DFT results

* Zr2Pd3AlCl2 [No. 119], at a pressure of 1.5 GPa: PBE+D3(BJ) calculated E_gap 0.00 eV
* MnFeCo2 [No. 99], under uniaxial strain of -1% in the [100] direction: PET-OMat-S (machine-learned potential) volume per atom 10.3 Å³ per atom
* NbW [No. 65], fixed VW cell: DFT (PBEsol) frequency of the lowest Γ-point optical mode (negative values denote imaginary frequencies) 204.2 cm⁻¹
* LaLuSe3 [P21/m]: HSE06@PBE calculated E_gap 2.28 eV
* InGaO3 [Cm], -3% uniaxial strain along [010]: DFT (PBEsol) longest Ga bond length in the first coordination shell 2.123 Å, mean strain normal to the load axis 0.805 %
* Y2Al2GeSi [No. 38], at a pressure of 4 GPa: DFT (PBEsol) longest Ge bond length in the first coordination shell 2.990 Å, (V − V_0)/V_0 -3.943 %
* FeCoNi2 [Pmm2], -1% uniaxial strain along [001]: MEAM (force field) elastic strain energy 0.696 meV atom⁻¹, uniaxial stress σ (positive in tension) -2.013 GPa
* ZrWCu6 [No. 25]: DFT-LDA density of states within about 0.2 eV of the Fermi energy 0.388 states/eV per atom
* Cu3GeO4 [Cm], at 12 GPa: rev-vdW-DF2 calculated E_gap 0.00 eV
* ZB GaAs, +2% (001) biaxial strain, out-of-plane dimension fixed: bond-order (force field) frequency of the lowest Γ-point optical mode (negative values denote imaginary frequencies) 290.8 cm⁻¹
* WVS4 [No. 164]: PBE+D3(BJ) density of states within about 0.4 eV of the Fermi energy 0.275 states/eV per atom, DOS spin polarization near E_F -18.04 %, highest spin magnetic moment among all atomic sites 0.627 μ_B
* Hf3Si3N8 [P-6]: DFT (PBE) (remark: doubtful: it includes the strain energy of another functional's geometry) formation enthalpy -1.28 eV/atom
* tetragonal AgGaS2, initial symmetry: Cc (No. 9): PET-OMAD-S (machine-learned potential) energy relative to the I-42d phase 0.000 meV atom⁻¹
* B1 TiC, at a pressure of 2.5 GPa: DFT (PBEsol) volume per atom 9.8 Å³ per atom [experiment: TiC (Fm-3m) at ambient pressure: volume 10.13 Å³/atom (diffraction)]
* Ti4GaAl3 [No. 47]: r2SCAN meta-GGA N(E_F) 0.788 states/eV per atom
* Al4PAs3 [No. 25]: r2SCAN+D3(BJ) (remark: doubtful: it includes the strain energy of another functional's geometry) formation enthalpy -0.63 eV/atom
* SnSSe [P2/m]: r2SCAN+D3(BJ) calculated smallest direct gap 1.323 eV
* 3R-CaSi2: DFT (PBEsol) frequency of the lowest Γ-point optical mode (negative values denote imaginary frequencies) 170.1 cm⁻¹
* SiO2 [No. 5], [010] axis strained by -3%, remaining dimensions unchanged: DFT (PBEsol) elastic strain energy 4.730 meV atom⁻¹, uniaxial stress σ (positive in tension) -2.785 GPa
* MgSe2O5 [C2/c]: DFT (PBEsol) calculated smallest direct gap 3.481 eV
* Hg2TeS [No. 46]: DFT (PBE) density of states within about 0.2 eV of the Fermi energy 0.387 states/eV per atom
* Ta4GeC3 [No. 215]: PBE+SOC density of states within about 0.2 eV of the Fermi energy 0.382 states/eV per atom
* Zn3S2Se [No. 21], under uniaxial strain of +2.4% in the [010] direction: DFT (PBE) volume per atom 19.4 Å³ per atom
* Ba2Ge [No. 62], [100] axis strained by +2%, remaining dimensions unchanged: DFT (PBE) calculated E_gap 0.00 eV